DFT results

With r2SCAN+rVV10, we obtain for AgAu3S2 (space group R-3m) a crystallographic density Dx of 9.32 g/cm3 and an E_coh per atom of 3.52 eV atom⁻¹.
Calculations on Ti5ON4 (space group R-3m) with GGA-PBEsol yield an ω_log of 25.8 meV, a London magnetic penetration depth of the defect-free crystal of 45 nm, a clean-limit coherence length of 16 nm, a superconducting gap anisotropy on the Fermi surface of 43 % and a product λ⟨ω²⟩ of EPC constant and mean square phonon frequency of 1338 meV².
Calculations on chalcopyrite CdSnP2 (space group I-42d) with r2SCAN with independent particles and r2SCAN's gap, at long wavelengths yield a zero-frequency birefringence at the independent-particle level of 0.027 and a static refractive index in the independent-particle approximation of 3.31. Experiment gives it a refractive index of 3.1 (chalcopyrite, at 1600 nm).
With r²SCAN, we obtain for CaIn4P4 (space group P-3m1) a crystallographic density Dx of 4.54 g/cm3, a signed distance to the hull of all other phases (positive above) of 34 meV per atom and an E_coh per atom of 3.37 eV atom⁻¹.
With HSE06 with spin-orbit coupling, we obtain for Y2PtN2 (space group I4/mmm) an Eg (HSE06+SOC) of 0.00 eV, an E_inv (HSE06, negative for inverted bands) of -0.54 eV and a HSE06 topologically non-trivial gap of 0.00 eV.
Calculations on YBiO2Se (space group I4mm) with r²SCAN yield a ΔHf of -2.22 eV atom⁻¹.
With r2SCAN+rVV10, we obtain for ThSiTe (space group Cmmm) a magnetization M of 0.00 μ_B/atom.
Calculations on BaLa2O4 (space group Fd-3m) with r²SCAN yield a crystallographic density Dx of 5.51 g/cm3, a signed distance to the hull of all other phases (positive above) of 22 meV per atom and an E_coh per atom of 6.45 eV atom⁻¹.
Calculations on Pd4Be3Al (space group Im-3m) with r²SCAN yield a mean atomic volume of 12.1 Å^3/atom.
With r²SCAN, we obtain for LiMgSb (space group P42/mmc) a ΔHf of -0.66 eV atom⁻¹.
Calculations on LiSbTe2 (space group Fd-3m) with r²SCAN yield a ΔHf of -0.50 eV atom⁻¹.
Calculations on Th2Si(P2O7)3 (space group P21/m) with r2SCAN, of the electrons alone, at long wavelengths yield a refractive index of 1.616 and a n_max − n_min of 0.046.
With GGA-PBEsol, we obtain for Th4SbTe3 (space group Pm-3m) (wavelength: 800, thickness: 10) a CIELAB b* of -3, a chroma of 8, a solar absorptance of a flat surface of 45 %, a T_vis (daylight, 10 nm thick film) of 56 %, a width of the hyperbolic energy window of 0.00 eV and a reflectance contrast between polarisations at 800 nm of 0 points.
Calculations on MoPtSi (space group Pnma) with r²SCAN yield a ΔHf of -0.50 eV atom⁻¹.
Calculations on LiCa2Pt2 (space group Immm) with GGA-PBEsol yield an electron-phonon resistivity at 300 K of 7.6 μΩ-cm.
Calculations on Ca2BiVO6 (space group Cmc21) with r²SCAN (remark: without LO-TO splitting) yield a highest Γ-point phonon frequency of 859 1/cm.
Calculations on K3PtH6 (space group R-3m) with r²SCAN yield a magnetization M of 0.10 μ_B/atom.
With HSE, we obtain for ZnSb2O6 (zinc antimonate) (space group P-31m) a calculated band gap of 3.58 eV. In the lab, ZnSb2O6 (P42/mnm) shows a band gap of 3.31 eV (single crystal, 295 K, UV-vis absorption edge).
Calculations on Na2InGaO4 (space group I-4) with HSE yield a ΔHf of -1.74 eV atom⁻¹.
Calculations on TlSiH2Cl (space group P21/m) with r2SCAN+rVV10 yield a crystallographic density Dx of 4.17 g/cm3, a signed distance to the hull of all other phases (positive above) of 56 meV per atom and an E_coh per atom of 3.06 eV atom⁻¹.
With r²SCAN, we obtain for Mg3Pd (space group Fm-3m) a ΔHf of -0.36 eV atom⁻¹.
With r²SCAN, we obtain for MoAlP (space group I4mm) a ΔHf of -0.52 eV atom⁻¹.
Calculations on Sr2BeO3 (space group Cmce) with DD-r2SCANH with spin-orbit coupling yield a smallest vertical gap relative to the band gap Eg, both from DD-r2SCANH of 0.14 eV.
Calculations on NaBeF3 (space group P21) with r²SCAN yield a mean atomic volume of 11.8 Å^3/atom.
Calculations on HgMo3Te2Se4 (space group P-6m2) with r2SCAN+rVV10 yield a mean atomic volume of 24.1 Å^3/atom.
Calculations on Ta3Be2 (space group P4/mbm) (wavelength: 633, thickness: 10) with PBE, from the optical spectrum yield a free-carrier plasma energy of 4.55 eV.
Calculations on Sc2RuZn (space group Fm-3m) with anisotropic Eliashberg theory in r2SCAN yield an anisotropic Migdal–Eliashberg critical temperature Tc calculated with r²SCAN of 0.0 K.
With HSE, we obtain for PbMgF6 (space group R-3) a calculated band gap of 5.44 eV.
With r²SCAN, we obtain for Li3Al2Nb3O12 (space group R3) a magnetization M of 0.00 μ_B/atom.
With r2SCAN+rVV10, from the optical spectrum, we obtain for Ca3InS4 (space group I4/mmm) a free-carrier plasma energy of 2.94 eV.
Calculations on SrMg2As2 (space group P-3m1) with evGW0 yield a calculated band gap of 2.51 eV.
With r²SCAN, we obtain for LiBi3O4Br2 (space group Amm2) a ΔHf of -1.44 eV atom⁻¹.